Computed values

With optPBE-vdW, we obtain for a Si-on-Ge substitution (Si_Ge) in Cu2GeS3 in Imm2 (substitution level 1/5) a DOS near E_F (about ±0.4 eV) of 0.135 states/eV per atom. With hybrid DFT (HSE06), we obtain for TaW3MoN5 in P3m1 a DOS near E_F (about ±0.4 eV) of 0.362 states/eV per atom. With r2SCAN+D3(BJ)-ATM, we obtain for Ti2NbCN2 (100) in I4mm (7.6 Å slab) an electron work function of 3.18 eV. Calculations on the (110) surface of Heusler MgNi2In in Fm-3m (8.6 Å film) with MGGAC yield a calculated band-gap energy of 0.00 eV. Calculations on a neutral Bi-on-La antisite (site 4 of 5) in MgLa14Bi in P4/mmm (32-atom cell, from the pure elements) with MACE-MPA-0 (machine-learned potential) yield a formation energy of -1.65 eV. Calculations on vanadium ruthenium silicide (VRu4Si3) in P4/mmm with DFT (r2SCAN) yield a magnetization M of 0.14 μ_B/atom. Calculations on the (010) surface plane of La-Co-Ga compound La3Co2Ga3 in C2/m (4.4 Å slab) with DFT (PBEsol) yield a DOS near E_F (about ±0.2 eV) of 0.780 states/eV per atom. Calculations on a neutral Hf-on-Ir antisite defect (Hf_Ir) in Hf-Ir-Al compound Hf2IrAl3 in R-3m (24-atom supercell, referenced to the pure elements) with SCAN (remark: doubtful: it includes the strain energy of another functional's geometry) yield a formation energy of 3.27 eV. Calculations on an Al-on-Si substitution (Al_Si) (site 1 of 3) in yttrium iridium silicide (Y2Ir3Si5) in C2/c (substitution level 1/20) with optB88-vdW (remark: doubtful: it includes the strain energy of another functional's geometry) yield a substitutional energy of -0.04 eV. With hybrid DFT (HSE06), we obtain for the Sc-V-Au compound ScVAu4 in P4/mmm a DOS near E_F (about ±0.4 eV) of 0.325 states/eV per atom, a spin polarization near the Fermi level of 1.40 % and a largest on-site spin moment of 2.489 μB. With DFT (LDA), we obtain for a neutral Ge interstitial in Ge5Si3C6 in P1 (28-atom cell) a DOS near E_F (about ±0.4 eV) of 0.100 states/eV per atom. With DFT (LDA), we obtain for cobalt boride (Co2B) in I4/mcm a DOS near E_F (about ±0.4 eV) of 1.120 states/eV per atom, a spin polarization near the Fermi level of -42.13 % and a largest on-site spin moment of 0.817 μB. Experimentally, Co2B (I4/mcm) has an ordered moment of 0.76 μB (tetragonal I4/mcm, for Co, magnetization). With HSE12s, we obtain for the (110) surface plane of mercury antimonide (HgSb2) in I41/amd (4.1 Å slab) a calculated min. direct gap of 1.057 eV. With DFT (LDA), we obtain for La3PSe2 (001) in Immm (6.4 Å slab) (remark: doubtful) an electron work function of 2.92 eV. Calculations on PdSiGe2P2 in P1 with HISS yield a mixing energy relative to PdSi3P2 and PdGe3P2 in the P1 structure of 12.68 meV per atom. With DFT (r2SCAN), we obtain for a neutral Cu vacancy defect (Vac_Cu) in Nb-Cu-Zn compound Nb2CuZn3 in P63/mmc (36-atom host supercell) a largest host-atom relaxation distance of 0.090 Å. With DFT (r2SCAN), we obtain for the (010) surface of GaAlTe3 in Cc (18.9 Å film) a surface energy per unit area of 0.36 J/m². Calculations on SrIr2SnSb in P4/nmm with r2SCAN+SOC (remark: doubtful: it includes the strain energy of another functional's geometry) yield a formation energy from the elements of -0.55 eV per atom. With DFT (r2SCAN), we obtain for the (100) surface plane of Ti-Pt-Au-Cu compound TiPtAuCu in I-4m2 (7.8 Å slab) a surface energy per unit area of 1.89 J/m². With HISS, we obtain for Cd7ZnSe5Te3 in P3m1 a calculated widest DOS gap near the Fermi level E_F of 1.239 eV and a calculated occupied-unoccupied gap of 1.239 eV. With hybrid DFT (HSE06), we obtain for the (010) surface plane of Mg-La-Ir-Rh compound Mg4La2IrRh in Amm2 (4.1 Å slab) (remark: doubtful) a DOS near E_F (about ±0.2 eV) of 0.466 states/eV per atom. With HSE03, we obtain for Te substituting for Cl in a sheet of HfS2Cl2 (1 in 12) (remark: doubtful) an ionization energy of 6.50 eV. With hybrid DFT (HSE06), we obtain for a Ga-on-Zn substitution (Ga_Zn) in RbZn2BO3Br2 in R32 (substitution level 1/8) (remark: doubtful: the result may have an error that comes from the set-up or the analysis) a largest on-site spin moment of 0.212 μB. Calculations on a Bi-on-Te substitution (Bi_Te) (site 6 of 6) in cadmium mercury zinc telluride (Cd3Hg2ZnTe6) in P1 (substitution level 1/18) with WC (remark: doubtful: it includes the strain energy of another functional's geometry) yield a substitutional energy of 1.67 eV.